Calculated properties

We ran HSE06 hybrid DFT on YRhAu2 (#139) (remark: doubtful: it includes the strain energy of another functional's geometry) and found that its enthalpy of formation is -0.74 eV/atom.
We ran PET-OMat-S (machine-learned potential) on V3S4 (#12) and found that its enthalpy of formation is -1.00 eV/atom.
We ran r²SCAN+rVV10 on VNi6Ge6 (#191) (remark: doubtful: it includes the strain energy of another functional's geometry) and found that its enthalpy of formation is -0.24 eV/atom.
We ran DFT-LDA on As2Se3 (Pnma) (remark: doubtful: it includes the strain energy of another functional's geometry) and found that its enthalpy of formation is -0.05 eV/atom. In experiments on As2Se3 (P21/c), the formation enthalpy is -85.9 kJ/mol (at 298 K, by fluorine combustion calorimetry).
We ran PET-OMat-S (machine-learned potential) on Ba6Sn3AlIn2 (#8) and found that its enthalpy of formation is -0.41 eV/atom.
We ran SevenNet-0 (machine-learned potential) on CuIrS2 (#11) and found that its enthalpy of formation is -0.24 eV/atom.
We ran PET-OMat-S (machine-learned potential) on a freestanding sheet of V2CS2 (#164) (1 layer) (remark: doubtful: it includes the strain energy of another functional's geometry) and found that its enthalpy of formation is -0.78 eV/atom.
We ran BEEF-vdW on Ba2Cu3O5 (#71) (remark: doubtful: it includes the strain energy of another functional's geometry) and found that its enthalpy of formation is -1.45 eV/atom.
When Cs2K2OsO4 (#12) is calculated with HSE06 hybrid DFT, the enthalpy of formation is -1.23 eV/atom.
When Ba4Mg3Ag (#123) is calculated with HSE06 hybrid DFT (remark: doubtful: it includes the strain energy of another functional's geometry), the enthalpy of formation is -0.10 eV/atom.
When ScSbSe3 (#11) is calculated with PET-OMat-S+D3(BJ) (machine-learned potential), the enthalpy of formation is -0.98 eV/atom.
When Ba6Mg2In (#69) is calculated with r²SCAN+SOC (remark: doubtful: it includes the strain energy of another functional's geometry), the enthalpy of formation is -0.17 eV/atom.
We ran r²SCAN+D3(BJ) on a freestanding sheet of HfTaS2Se2 (#12) (1 layer) and found that its enthalpy of formation is -1.27 eV/atom.
We ran r2SCAN meta-GGA on Pd2Si (#189) and found that its enthalpy of formation is -0.69 eV/atom. Measurements on it find a formation enthalpy of -240 kJ/mol (298 K).
When TiAl2 (P63/mmc) is calculated with DFT (PBEsol), the enthalpy of formation is -0.34 eV/atom.
When TlHgInBr3Cl3 (#1) is calculated with DFT (PBEsol), the enthalpy of formation is -0.89 eV/atom.